DFT results

Task: estimate the r²SCAN result for intermetallic TiMnPt2 (Fm-3m, cubic) (remark: the magnetic order is undecided).
Answer: largest atomic moment 4.13 μB, magnetisation 0.00 T, size of the spin polarisation at Fermi level 0.0 % and lead of parallel spins over the best other order -4 meV per magnetic atom

Q: What does r²SCAN+U give for CoV2O4 (I41/amd)?
A: The largest atomic moment is 2.47 μB, the magnetisation is 0.16 T and the lead of parallel spins over the best other order is -55 meV per magnetic atom.
Experiment gives CoV2O4 (cubic spinel, Fd-3m) an ordered moment of 2.89 μB (for Co, 5 K, neutron powder diffraction). Experiment gives CoV2O4 (spinel, Fd-3m) a saturation moment per atom of 0.19 μB.

Task: estimate the PBE result for GdN4O2Ta3 (Amm2, orthorhombic).
Answer: largest atomic moment 6.77 μB, magnetisation 0.46 T, size of the spin polarisation at Fermi level 26 % and lead of parallel spins over the best other order 38 meV per magnetic atom

Task: estimate the r²SCAN+U+rVV10 result for the manganese fluoride MnF2 (I41/amd, tetragonal).
Answer: largest atomic moment 4.25 μB, magnetisation 0.00 T and lead of parallel spins over the best other order -14 meV per magnetic atom
Measurements on MnF2 (rutile, P42/mnm) find an ordered moment of 5 μB (for Mn).

Task: estimate the r²SCAN+U result for the manganese ruthenium oxide MnRuO3 (R-3, rhombohedral).
Answer: largest atomic moment 3.93 μB, magnetisation 0.64 T, size of the spin polarisation at Fermi level 100 % and lead of parallel spins over the best other order 40 meV per magnetic atom

Task: estimate the r²SCAN result for MnRuSb (F-43m).
Answer: largest atomic moment 3.73 μB, magnetisation 0.00 T, size of the spin polarisation at Fermi level 0.0 % and lead of parallel spins over the best other order -161 meV per magnetic atom

Task: estimate the r²SCAN result for the lithium iron sulfide Li5Fe3S6 (Cm, monoclinic).
Answer: largest atomic moment 3.41 μB, magnetisation 0.00 T and lead of parallel spins over the best other order -114 meV per magnetic atom

Task: estimate the r²SCAN result for the vanadium nickel antimonide V7Ni2Sb8 (Cm, monoclinic).
Answer: largest atomic moment 2.18 μB, magnetisation 0.08 T, size of the spin polarisation at Fermi level 14 % and lead of parallel spins over the best other order -84 meV per magnetic atom

Q: What does r²SCAN+U give for Cl4CrCs2I2 (I4/mmm, tetragonal)?
A: The largest atomic moment is 2.81 μB, the magnetisation is 0.08 T, the size of the spin polarisation at Fermi level is 63 % and the lead of parallel spins over the best other order is 5 meV per magnetic atom.

Task: estimate the r²SCAN result for Ag5O9S2 (Imm2, orthorhombic) (remark: the magnetic order is undecided).
Answer: largest atomic moment 0.43 μB, magnetisation 0.00 T and lead of parallel spins over the best other order -0.8 meV per magnetic atom

Task: estimate the r²SCAN result for intermetallic YbNi4Au (F-43m, cubic) (remark: the magnetic order is undecided).
Answer: largest atomic moment 0.53 μB, magnetisation 0.32 T, size of the spin polarisation at Fermi level 86 % and lead of parallel spins over the best other order 3 meV per magnetic atom

Task: estimate the r²SCAN+U result for trirutile F6LiV2.
Answer: largest atomic moment 1.92 μB, magnetisation 0.58 T, size of the spin polarisation at Fermi level 100 % and lead of parallel spins over the best other order 14 meV per magnetic atom

Q: What does r²SCAN give for the lithium vanadium nitride Li2VN2 (Ibam, orthorhombic)?
A: The largest atomic moment is 0.68 μB, the magnetisation is 0.00 T and the lead of parallel spins over the best other order is -8 meV per magnetic atom.

Q: What does r²SCAN give for BrCr3MnS5 (Cm, monoclinic)?
A: The largest atomic moment is 4.21 μB, the magnetisation is 0.49 T and the lead of parallel spins over the best other order is -8 meV per magnetic atom.

Task: estimate the r²SCAN+U result for the mercury molybdenum fluoride HgMo2F6 (Fm-3m, cubic).
Answer: largest atomic moment 1.80 μB, magnetisation 0.00 T and lead of parallel spins over the best other order -75 meV per magnetic atom

Task: estimate the r²SCAN+U result for the cobalt molybdenum fluoride CoMoF6 (R-3, rhombohedral).
Answer: largest atomic moment 2.65 μB, magnetisation 0.11 T and lead of parallel spins over the best other order -21.7 meV per magnetic atom

Task: estimate the r²SCAN+U result for NiVO(PO4) (C2/m).
Answer: largest atomic moment 1.72 μB, magnetisation 0.27 T and lead of parallel spins over the best other order -14 meV per magnetic atom

Q: What does r²SCAN+U give for the calcium manganese oxide CaMnO3 (Pnma, orthorhombic)?
A: The largest atomic moment is 2.53 μB, the magnetisation is 0.00 T and the lead of parallel spins over the best other order is -19.9 meV per magnetic atom.
Experimentally, it has an ordered moment of 2.7 μB (perovskite, for Mn, 97% of Mn as Mn4+).

Task: estimate the PBE result for MnCoB (Fmmm).
Answer: largest atomic moment 1.17 μB, magnetisation 0.99 T, size of the spin polarisation at Fermi level 15 % and lead of parallel spins over the best other order 43 meV per magnetic atom

Q: What does r²SCAN+U give for the barium iron fluoride BaFeF4 (I4/mcm, tetragonal)?
A: The largest atomic moment is 3.44 μB, the magnetisation is 0.46 T and the lead of parallel spins over the best other order is -0.2 meV per magnetic atom.
When BaFeF4 (Cmc21) is measured, the ordered moment is 4.1 μB (for Fe, 4.2 K).

Q: What does r²SCAN+rVV10 give for GdOI (P4/nmm)?
A: The largest atomic moment is 6.85 μB, the magnetisation is 0.00 T and the lead of parallel spins over the best other order is -5 meV per magnetic atom.

Q: What does r²SCAN give for the strontium gadolinium vanadium oxide SrGdVO4 (I4mm, tetragonal) (remark: the magnetic order is undecided)?
A: The largest atomic moment is 6.83 μB, the magnetisation is 0.00 T and the size of the spin polarisation at Fermi level is 0.0 %.

Q: What does r²SCAN+rVV10 give for the rubidium chromium oxide RbCrO2 (R-3m, rhombohedral)?
A: The largest atomic moment is 2.47 μB, the magnetisation is 0.00 T and the lead of parallel spins over the best other order is -2 meV per magnetic atom.

Task: estimate the r²SCAN+rVV10 result for Cl2S8VW4 (P-3m1, trigonal).
Answer: largest atomic moment 2.27 μB, magnetisation 0.00 T and lead of parallel spins over the best other order -297 meV per magnetic atom

Task: estimate the PBE result for the potassium iron oxide K3FeO4 (I-42m, tetragonal).
Answer: largest atomic moment 1.94 μB, magnetisation 0.00 T and lead of parallel spins over the best other order -4 meV per magnetic atom

Q: What does r²SCAN+U give for Cr2VO5 (Cc)?
A: The largest atomic moment is 2.44 μB and the lead of parallel spins over the best other order is 2 meV per magnetic atom.

Task: estimate the r²SCAN+U result for the cobalt scandium fluoride CoScF6 (C2, monoclinic).
Answer: largest atomic moment 3.13 μB, magnetisation 0.00 T and lead of parallel spins over the best other order -70 meV per magnetic atom

Q: What does PBE+U give for the cesium manganese vanadium oxide CsMnVO4 (R-3m, rhombohedral)?
A: The largest atomic moment is 3.98 μB, the magnetisation is 0.00 T and the lead of parallel spins over the best other order is -16 meV per magnetic atom.

Q: What does r²SCAN+U give for Co3(SeO4)(OH)5 (Cm) (remark: the magnetic order is undecided)?
A: The largest atomic moment is 2.63 μB, the magnetisation is 0.41 T and the lead of parallel spins over the best other order is 0.0 meV per magnetic atom.

Task: estimate the r²SCAN result for LiNbO3-type FeGaO3 (R3c, rhombohedral).
Answer: largest atomic moment 3.79 μB, magnetisation 0.00 T and lead of parallel spins over the best other order -222 meV per magnetic atom
Measurements on FeGaO3 (Pna21) find an ordered moment of 3.9 μB (for Fe, Fe1 site). Measurements on FeGaO3 (orthorhombic Pc2_1n, Pna21) find a saturation moment per atom of 0.09 μB (ceramic, 5 K, vibrating sample magnetometry).

Task: estimate the r²SCAN result for Fe5Co3 (Cmmm).
Answer: largest atomic moment 2.96 μB, magnetisation 2.44 T, size of the spin polarisation at Fermi level 3 % and lead of parallel spins over the best other order 214 meV per magnetic atom

Task: estimate the r²SCAN result for Cr2O12S3 (R-3, rhombohedral).
Answer: largest atomic moment 2.41 μB, magnetisation 0.00 T and lead of parallel spins over the best other order -3 meV per magnetic atom